1. O5Ta2 (Cmmm), zirconium replacing tantalum (Zr_Ta), 25% Zr: DFT-LDA calculated largest eigenvalue gap in the neighborhood of the Fermi level 2.275 eV, calculated energy gap between occupied and unoccupied states 0.000 eV; vs expt.: undoped O5Ta2 (Amm2): band gap = 4.0 eV (powder, diffuse reflectance)
2. BiSbTe3 (P-1): r2SCAN+D4 calculated largest eigenvalue gap in the neighborhood of the Fermi level 0.341 eV, calculated energy gap between occupied and unoccupied states 0.341 eV